First-principles data

LaYS3 in P21/m, As substituting for S (5-fold site), 1 in 24
functional: TASK
remark: doubtful: differences from other cells or methods may come from unequal k-meshes, smearings or other settings
largest on-site spin moment: 0.351 Bohr magnetons

tetragonal VMoF₆ in P4/mmm, tetragonal
functional: DFT-r2SCAN
largest on-site spin moment: 2.362 Bohr magnetons

trirutile nickel tantalate
functional: DFT-PBEsol
largest on-site spin moment: 1.539 Bohr magnetons
lab value: ordered moment = 1.6 μB (for Ni, 1.5 K, neutron powder diffraction)

VAl4O7 in Cmcm
functional: r2SCAN+D3(BJ)
largest on-site spin moment: 2.393 Bohr magnetons

orthorhombic chromium sulfide chloride in Pmmn, orthorhombic, two-dimensional crystal, 2-layer slab
functional: LDA+U
largest on-site spin moment: 3.117 Bohr magnetons

KPrO2 in R-3m, (11-20) surface, 3.6 Å film
functional: DFT-r2SCAN
largest on-site spin moment: 1.809 Bohr magnetons

(112̄0) rhombohedral PdNiF₆ surface in R3̄, rhombohedral, 7.4 Å thick layer
functional: HISS
largest on-site spin moment: 1.815 Bohr magnetons

(110) tetragonal RuCo₂Al₃ surface in P4/mmm, tetragonal, 4.1 Å thick layer
functional: DFT-HSE06
remark: doubtful
largest on-site spin moment: 1.694 Bohr magnetons